According to DSH, a neutral native Rb interstitial ($\mathrm{Rb_{i}}$) in RbMg$_4$Sb$_3$ in R-3m (32-atom cell) has a calculated largest gap near E$_F$ of 0.658 eV and a largest local magnetic moment (spin contribution) of 0.027 μB.

According to r²SCAN, Nb$_4$Co$_3$Ni$_3$Al$_2$ in Pm has a mean bond length at the Co site for 12-fold coordination of 2.614 Å and a mean bond length at the Ni site for 12-fold coordination of 2.620 Å.

According to ωB97X, CuSbS in Pnma (remark: doubtful) has a calculated largest gap near E$_F$ of 4.980 eV and a calculated occupied-unoccupied gap of 4.980 eV.

As measured, Ag2CdSiS4 (Pmn21) has a band gap of 2.56 eV (powder, diffuse reflectance). At the HSE level, wurtz-stannite Ag$_2$CdSiS$_4$ shows a calculated largest gap near E$_F$ of 2.208 eV and a calculated occupied-unoccupied gap of 2.208 eV.

According to r2SCAN+rVV10, a neutral Cs antisite on the K site ($\mathrm{Cs_{K}}$) in CsKIn$_2$I$_4$ in P2/m (32-atom cell, from the pure elements) (remark: doubtful: it includes the strain energy of another functional's geometry) has a formation enthalpy of -0.30 eV.

At the r²SCAN level, Ga substituting for Si (site 3 of 3) in Sr2Pd3ZnSi4 in C222 (1 in 12) shows a substitution energy E$_{sub}$ of -0.02 eV.

At the PET-OMAD-S (machine-learned potential) level, PdAuSn4 in P4/mmm shows a VRH shear modulus G of 10.23 GPa, an aggregate Young's modulus Y (VRH) of 29.39 GPa, an elastic modulus C$_{11}$ of 89.71 GPa, an elastic modulus C$_{12}$ of 76.77 GPa, an elastic modulus C$_{13}$ of 64.78 GPa and an elastic modulus C$_{33}$ of 99.91 GPa.

In the lab, undoped ScCuO2 (3-layer polytype, R-3m) shows an optical gap of 3.88 eV (powder, UV-vis absorption spectra). At the B1WC level, Ta replacing Cu ($\mathrm{Ta_{Cu}}$) in delafossite ScCuO$_2$ in R-3m (1 in 7) shows a calculated largest gap near E$_F$ of 1.512 eV, a calculated occupied-unoccupied gap of 1.512 eV, a cell spin magnetic moment of 2 μB and a largest local magnetic moment (spin contribution) of 1.003 μB.

According to SevenNet-0 (machine-learned potential), Co2AuCuSn4 in P-3m1 has a cell volume per atom of 19.1 Å³ per atom.

At the r2SCAN+rVV10 level, Ni substituting for Sn in chalcopyrite CdSnP2 in I-42d (1 in 8) shows a substitution energy E$_{sub}$ of 1.57 eV.

According to mBJ, Fr$_2$NiH$_3$F in Fmm2 has a CBM effective mass of 2.76 mₑ.

At the rev-vdW-DF2 level, the (11-20) surface of Hf4C2AsSe in P-6m2 (5.1 Å film) shows a calculated bandgap of 0.00 eV.

According to EAM (force field), a (100)-oriented surface of Au$_5$Ag$_4$ in I4/mmm (4.3 Å film) has a specific surface energy of 1.17 J/m^2.

At the AM05 level, a (11-20)-oriented surface of CoNiCu$_4$ in P3m1 (5.0 Å film) shows a total magnetic moment per atom of 0.39 μ_B/atom.

At the HSE level, PdRu6 in C2/m shows a calculated bandgap of 0.00 eV.

According to HSE, ZnSiO$_3$ ilmenite has a calculated largest gap near E$_F$ of 5.962 eV and a calculated occupied-unoccupied gap of 5.962 eV.

At the GGA-PBEsol level, a neutral Pb vacancy ($\mathrm{V_{Pb}}$) in MgPb$_2$SnS$_4$ in P-1 (32-atom cell) shows a calculated occupied-unoccupied gap of 0.000 eV.

According to BEEF-vdW, Ca$_3$Mg$_2$Ga$_4$ in C2/m (remark: doubtful: it includes the strain energy of another functional's geometry) has an E$_f$ of -0.35 eV/atom.

At the r²SCAN level, Sb substituting for P in AgZnPO4 in I-4 (1 in 5) shows an a-axis lattice constant of 5.172 Å, a lattice parameter c of 7.657 Å, a mean dopant–neighbour distance over the 4 closest atoms of 1.878 Å and a volumetric strain based on volume per atom of 3.174 %.

At the PBEsol+DMFT level, Al replacing Co ($\mathrm{Al_{Co}}$) (site 4 of 4) in MnFe$_2$Co$_2$ in P3m1 (25% Al) shows a highest long-lived on-site d-electron moment in the paramagnetic (PM) phase of 1.035 μB and a maximum equal-time d-shell moment of 2.158 μB.

At the optB88-vdW level, ordered WSe$_{0.5}$Te$_{1.5}$ in Cm shows a calculated lowest direct band-gap energy E$_{dir}$ of 1.076 eV.

At the LDA level, Cr replacing Ta ($\mathrm{Cr_{Ta}}$) (site 1 of 2) in 6R-TaS$_2$ (1 in 8) shows an average DOS within approximately ±0.4 eV of the Fermi level of 0.501 states/eV per atom, a spin polarisation of the electronic states near the Fermi level of -5.08 %, a cell spin magnetic moment of 2.708 μB and a largest local magnetic moment (spin contribution) of 2.340 μB.

According to GGA-PBEsol, C replacing O ($\mathrm{C_{O}}$) (next to 4 Y) in Y$_2$Mo$_2$O$_7$ in I4$_1$/amd (1 in 28) has a largest local magnetic moment (spin contribution) of 1.134 μB.

At the HISS level, Sc$_4$Sb$_2$PS in P2/m shows an average DOS within approximately ±0.4 eV of the Fermi level of 0.256 states/eV per atom.